How well do first-principles methods describe C44H34N2O6 (P-1)?

Volume. Calculations give 9.025 Å³/atom with rVV10. In the lab it is 9.26 Å³/atom (150 K, diffraction).